DFT results

La4Y2O9 (space group C2/m), -1.5% biaxial strain in the (001) plane
functional: PET-OMat-S (machine-learned potential)
volume: 15.3 Å³ per atom

trigonal Ge5Si (space group P3m1), +0.75% (11-20) biaxial strain
functional: DFT-PBE
volume: 23.6 Å³ per atom

rock-salt TiN (space group Fm-3m)
functional: DFT-PBE
volume: 9.6 Å³ per atom
experiment: volume = 9.51 Å³/atom (diffraction)

PtCoPd (space group P3m1)
functional: SevenNet-0 (machine-learned potential)
volume: 14.1 Å³ per atom